double perovskite CaO6Sr2W (P2_1/c) / HSE06 with spin-orbit coupling where it matters, at 300 K / density of states effective mass for electrons m_de with the HSE06 hybrid functional: 1.21 m₀
A15 trimolybdenum silicide(100) slab / r²SCAN+rVV10 / WF: 4.5 eV
Zn3Te2Se (Imm2), (010) surface / r2SCAN meta-GGA / ionization energy: 5.5 eV
GdRu2Si2 (I4/mmm) / r2SCAN meta-GGA / ΔH_f: -0.9 eV/atom
Ir3Zn8 (C2/m) / r2SCAN meta-GGA / ΔH_f: -0.2 eV/atom
H2NaPd2 (I4/mmm) / r2SCAN meta-GGA / net magnetic moment μ: 0.0 μ_B/atom
gallium orthophosphate (GaPO4) (I-4), no spin / r2SCAN meta-GGA / calculated minimum direct band gap: 5.84 eV [lab value: GaPO4 (P3121): band gap 7.1 eV]
FHf32 (Pm-3m), no spin / r2SCAN meta-GGA / ρ: 13.21 g/cm^3 / E_coh per atom: 6.31 eV/atom / total DOS at the Fermi energy: 1.101 per eV per atom
AlGaMg (Pnma) / r2SCAN meta-GGA / atomic volume: 18 Å3/atom
ordered ZnTe0.25Se0.75(110) slab (I-42m), against: ZnSe / band alignment (HSE06, as a correction to r²SCAN+rVV10) / ΔE_c relative to ZnSe (HSE06): 0.01 eV / HSE06 valence band offset (hole barrier) from ZnSe: -0.19 eV / lowest carrier injection barrier from ZnSe calculated with the HSE06 hybrid functional: -0.19 eV
SrSc7Hf16N16 (Fmmm) / r2SCAN meta-GGA / atomic volume: 14 Å3/atom
Mn3NiZr2(0001) slab (R-3m), slab: large / RPBE / hydrogen adsorption energy calculated with the RPBE functional: -0.68 eV / nitrogen adsorption energy calculated with the RPBE functional: -1.92 eV / RPBE adsorption energy difference E_ads(H) − E_ads(N): 1.24 eV
Tl2Zr(BO3)2 (R-3m) / r²SCAN+rVV10 / calculated energy band gap: 3.9 eV
Au4K3 (Immm) / r2SCAN meta-GGA / atomic volume: 31 Å3/atom
InIr2O6 (P2_1/m), Co_i center / r2SCAN meta-GGA / effective volume of one added cobalt atom: 13.0 Å³ / change in total magnetization of the cell upon insertion of one Co atom: 1 μ_B
NaAg5In (I-4m2) / r2SCAN meta-GGA / ΔH_f: -0.1 eV/atom
orthorhombic germanium monoselenide(100) slab / r²SCAN+rVV10 / specific surface energy: 0.2 J/m^2
spinel cadmium gallate / HSE06 hybrid DFT / calculated minimum direct band gap: 3.51 eV / calculated E_g^SOC: 3.40 eV / ρ: 6.57 g/cm^3 / decomposition energy ΔE_d (compound minus competing phases): -5 meV/atom [lab value: band gap 3.5 eV (powder, diffuse reflectance), density 6.62 g/cm³ (spinel, X-ray density)]
ordered Cs0.5Li0.5Cl (P4/nmm) / r2SCAN meta-GGA / net magnetic moment μ: 0.0 μ_B/atom
InNb3O9(10-1) slab (C2/c) / r²SCAN+rVV10 (remark: from the mean of two faces 1.0 eV apart) / ionization potential (semilocal DFT): 8.26 eV / electron affinity at the semilocal level: 4.17 eV
NbNiO4 (C2/m) / r2SCAN meta-GGA / shear elastic modulus: 49 GPa / E-modulus: 135 GPa
HfIn31Sn16S16 (P2) / r²SCAN+rVV10 / atomic volume: 30 Å3/atom
Bi3InSe8Sn2 (C2/m) / r²SCAN+rVV10 / atomic volume: 28 Å3/atom
Li2SnSiS4 (I-42m) / HSE06 hybrid DFT / atomic volume: 20 Å3/atom
tantalum phosphide (TaP) (Fm-3m), no spin / r2SCAN meta-GGA / ΔH_f: -0.5 eV/atom
BiPd12Y3(112) slab (P4/mmm) / r2SCAN meta-GGA / specific surface energy: 1.5 J/m^2
LaNi4O12Sb3 (P1) / r2SCAN meta-GGA / shear elastic modulus: 66 GPa / E-modulus: 168 GPa
AlCuSe4Si (I-4) / HSE06 hybrid DFT / calculated energy band gap: 3.1 eV
Pt3SnBi5 (P2/m), (001) surface / r2SCAN meta-GGA / WF: 4.0 eV
HfNTi3(010) slab (Pmn2_1) / the study of adsorption in HSE06 (starting from r²SCAN's structures) / energy of hydrogen adsorption with the Heyd–Scuseria–Ernzerhof (HSE06) functional: -1.22 eV
D019 Ga3Pu(10-11) slab / r2SCAN meta-GGA / specific surface energy: 1.1 J/m^2
NaSn2 (C2/m) / r2SCAN meta-GGA / atomic volume: 30 Å3/atom [lab value: volume 28.91 Å³/atom (150 K, diffraction)]